Computed values

GaGeBi (R-3m) / DFT-LDA / lowest optical phonon at the zone centre (negative if imaginary): 30.19 cm⁻¹
rhombohedral In$_2$CdSiO$_6$ (R3), +1.5% equibiaxial strain in (0001) / EV93 / theoretical band gap: 1.7 eV
Sc2Ge2S7 (C2/m) / optB86b-vdW / hole mass (harmonic mean over directions): 0.582 m_e
monoclinic HfLi$_2$K$_2$Se$_4$ (C2/m) / SOGGA (remark: doubtful) / hole mass (harmonic mean over directions): 0.486 m_e
tetragonal CuNa$_2$CsO$_2$ (I4/mmm) / GAM / lowest optical phonon at the zone centre (negative if imaginary): 71.48 cm⁻¹
orthorhombic VSiC$_2$ (Pmn2$_1$) / r2SCAN meta-GGA / resistivity at 300 K: 99 μΩ cm
orthorhombic AlGa$_3$P$_3$Sb (Amm2), using the Ga$_3$AlAs$_3$Sb cell parameters / SCAN / theoretical band gap: 0.5 eV
tetragonal ZnYPO (P4/nmm) / r2SCAN meta-GGA / lattice constant a: 3.883 Å / lattice constant c: 8.667 Å / density: 5.116 g/cm³ / mean distance to the nearest neighbour: 2.344 Å
IrCu2Al (F-43m) / LDA+SOC / density of states within about 0.2 eV of the Fermi level: 0.345 states/eV per atom / mean Fermi velocity: 6.905 10⁵ m/s
monoclinic NiPdAg$_3$ (P2/m), at 8 GPa / HSE12 (remark: doubtful: the cell isn't fully relaxed) / net moment: 0.2 μB per atom
hexagonal CoAuS$_2$ (P6$_3$/mmc) / PET-MAD-S 1.6 (machine-learned potential) / elastic constant C44: 29.69 GPa / Poisson's ratio (Hill average): 0.312 / longitudinal speed of sound in a polycrystal: 4.645 km/s / transverse speed of sound in a polycrystal: 2.429 km/s / elastic Debye temperature: 316.8 K
rhombohedral ZnCuLa$_2$ (R3m) / rVV10 / lowest optical phonon at the zone centre (negative if imaginary): 91.26 cm⁻¹
trigonal Ga$_6$P$_2$As$_3$Sb (P3m1) / HISS / theoretical band gap: 0.6 eV
orthorhombic InLa$_2$Te (Cmcm) / DFT (PBEsol) / bulk modulus: 56 GPa
orthorhombic silicon carbide (SiC) (Cmmm), at 3 GPa / BEEF-vdW (remark: doubtful: the k-mesh, or the interpolation on it, may be too coarse; without LO-TO splitting) / top optical phonon: 1425 cm⁻¹ [observed: SiC (3-layer polytype, F-43m) at ambient pressure: highest zone-centre phonon = 795 cm⁻¹ (Raman)]
hexagonal SnIn$_2$Ni$_3$ (P6/mmm) / SG4 / theoretical band gap: 0.0 eV